We ran PET-OMat-S+D3(BJ) (machine-learned potential) on WMoS3Se [P3m1] (-1.2% uniaxial strain along [0001]) and found that its energy relative to the unstrained cell is 0.486 meV/atom and its uniaxial stress, positive in tension is -0.762 GPa.
We ran PBEsol on CoAgCuPd [P3m1] (+2.4% (0001) biaxial strain) and found that its density of states within about 0.4 eV of the Fermi level is 0.833 states/eV per atom, its spin polarisation near the Fermi level is -60.01 %, its largest spin moment on one atom is 1.842 μB and its mean in-plane stress, positive in tension is 4.545 GPa.
When orthorhombic perovskite CaTiO3 (uniaxially strained by -0.5% along [001]) is calculated with PBEsol, the energy relative to the unstrained cell is 0.230 meV/atom and the uniaxial stress, positive in tension is -1.197 GPa.
We ran rigid-ion Morse (force field) on reidite (ZrSiO4) [I41/a] (+0.5% biaxial strain in the (001) plane) and found that its volume is 10 Å³/atom. In the lab, unstrained ZrSiO4 (I41/a) shows a volume of 10.09 Å³/atom (diffraction).
When CrMnS4 [Cmmm] is calculated with PBE (remark: not the ground state), the computed band gap is 0.0 eV.
We ran rev-vdW-DF2 on C [R-3m] (-2% (0001) biaxial strain) and found that its volume is 9 Å³/atom. Experiment gives unstrained C (Fd-3m) a volume of 5.67 Å³/atom (323 K, diffraction).
When Hg4ZnSe5 [I-4m2] is calculated with PET-MAD-S 1.6 (machine-learned potential) (remark: without LO-TO splitting), the highest zone-center phonon frequency is 197 cm-1.
We ran PBEsol on a two-dimensional structure of CrOBr and found that its electron affinity is 4.6 eV.
We ran r²SCAN on ScSbSeTe2 [Imm2] and found that its formation energy is -0.6 eV/atom.
We ran SCAN on BiTe3 [R3m] and found that its density of states within about 0.2 eV of the Fermi level is 0.630 states/eV per atom and its mean Fermi velocity is 7.908 10⁵ m/s.
We ran optB88-vdW on RuAl2 [I4/mmm] (-1% (001) biaxial strain) and found that its energy relative to the unstrained cell is 2.681 meV/atom and its mean in-plane stress, positive in tension is -3.060 GPa.
When ScTaO4 [P-4m2] (at 5 gigapascals) is calculated with PBEsol, the computed band gap is 2.6 eV.
We ran PBEsol on CdZnS2 [P3m1] (under biaxial strain of +3% in the (10-10) plane, other dimensions fixed) and found that its mean distance to the nearest neighbour is 2.428 Å, its shortest distance from Cd to its first shell of neighbours is 2.526 Å and its longest distance from Cd to its first shell of neighbours is 2.578 Å.
When HfZr5C3N3 [Cm] is calculated with PET-OMAD-S (machine-learned potential), the bulk modulus is 232 GPa.
We ran MACE-MPA-0 (machine-learned potential) on CuZnPb2O6 [R3] and found that its bulk modulus is 123 GPa.
When BaPd2Bi2 [P4/mmm] is calculated with LDA (VWN), the density of states within about 0.2 eV of the Fermi level is 0.528 states/eV per atom.